First-principles data

r²SCAN+rVV10 predicts that C13H10Cl2N2O (C2/c) has an electron density-of-states effective mass of 2.2 m_0, a conduction band effective density of states Nc at 300 K of 8.1e+19 cm⁻³, a CB1–CB2 separation of 0.17 eV, a hole effective mass mp* of 8.5 m_0, a hole density-of-states effective mass of 11 m_0 and a valence band effective density of states Nv at 300 K of 9e+20 cm⁻³.

r²SCAN predicts that the calcium rhodium iridium silicide CaRhIrSi2 (I-4m2) has a 400–700 nm absorption cross section per volume of a sphere in water in the small-particle limit of 20 μm²/μm³ and a 700–1350 nm absorption cross section per volume of a sphere in water in the small-particle limit of 6.0 μm²/μm³.

r²SCAN+rVV10 gives C4H12GaNO (P2_1/c) a V/N of 8.6 Å³/atom. When it is measured, the volume is 9.16 Å³/atom (153 K, diffraction).

r²SCAN gives Sr2Ag3Au2 intermetallic (C2/m) a Drude plasma frequency of 4.74 eV, a Fermi-surface rms average of vF of 8.11 ×10⁵ m/s, a ρλ of 18.4 ×10⁻¹⁶ Ω m², a smallest principal plasma frequency of 3.68 eV, a max. plasma freq. of 5.35 eV and a ρλ along the most favorable axis of 15.2 ×10⁻¹⁶ Ω m².

r²SCAN gives Mg2Au8Zn (Immm) a mean Bader basin volume V_Bader of Mg of 5.5 Å3, a mean Bader basin volume V_Bader of Au of 21.4 Å3 and a mean Bader basin volume V_Bader of Zn of 10.9 Å3.

r²SCAN gives LaY2Fe intermetallic (Pnma) a mean Bader basin volume V_Bader of La of 30.3 Å3, a mean Bader basin volume V_Bader of Y of 24.5 Å3 and a mean Bader basin volume V_Bader of Fe of 32.6 Å3.

r²SCAN gives La8Ga2Bi intermetallic (C2/m) an electronic density of states N(EF) with SO coupling of 0.97 per eV per atom.

r²SCAN+U predicts that the silver copper palladium oxide Ag4CuPd3O8 (C2/m) has a net magnetic moment μ of 0.05 μB/atom.